First-principles data

B20 chromium monogermanide, parallel spin alignment | DFT (PBEsol) | volume 13 Å³ per atom
rhombohedral AgPtF6 in R-3, under 4 GPa | DFT (r2SCAN) (remark: doubtful) | cell parameter along the c axis 14.33 angstrom
monoclinic trimagnesium diarsenide (Mg3As2) in C2/m | hybrid DFT (HSE06) | theoretical minimum direct band gap 1.751 eV | direction-averaged hole mass mh (harmonic mean) 0.365 mₑ [observed: Mg3As2 (cubic, Ia-3): band gap = 2.6 eV]
rhombohedral titanium(IV) sulfide (TiS2) in R-3m | rev-vdW-DF2 | volume 21 Å³ per atom [observed: TiS2 (C2/m): volume = 39.12 Å³/atom (diffraction)]
rhombohedral CrV2TiC4 in R3m | EV93 (remark: doubtful: a missing or small moment may come from starting with too little spin, or none) | N(E) within ~0.2 eV of EF 0.492 states/eV per atom
Sr2AlNbO6 in Fm-3m | HISS | me* 0.86 mₑ
rhombohedral Al5NAs2P2 in R3m | hybrid DFT (HSE06) | me* 0.20 mₑ
tetragonal CH4N2Se in P4/nmm, under 1 GPa | G0W0+BSE | binding energy Eb of the lowest-energy direct exciton 1.762 eV | index of refraction at 589 nm (excitons included) 1.799
AgCuIn in I4/mmm | DFT (r2SCAN) | N(E) within ~0.2 eV of EF 0.387 states/eV per atom
orthorhombic BiAuOS in Cmme | BLYP | N(E) within ~0.2 eV of EF 0.035 states/eV per atom
tetragonal Ga3AlAu2Cu2Ta16 in I422, under 1.5 GPa | DFT (r2SCAN) | volume 17 Å³ per atom
tetragonal Nb9Ti in P4/mmm | GFN1-xTB (tight binding) | frequency of the lowest Γ-point optical mode (negative values denote imaginary frequencies) 47.06 cm-1
Si3Se4 in C2/m | PET-OMAD-S (machine-learned potential) | formation enthalpy -0.1 eV atom⁻¹
In4Al2Sb3As3 in P-4m2 | GAM | bulk modulus 39 GPa
trigonal AcLi2NaP2 in P-3m1, +1.6% [0001] uniaxial strain | WC | median ħω of optical transitions 3.458 eV
triclinic TeS in P1, under 1.5 GPa | DFT (PBEsol) | volume 24 Å³ per atom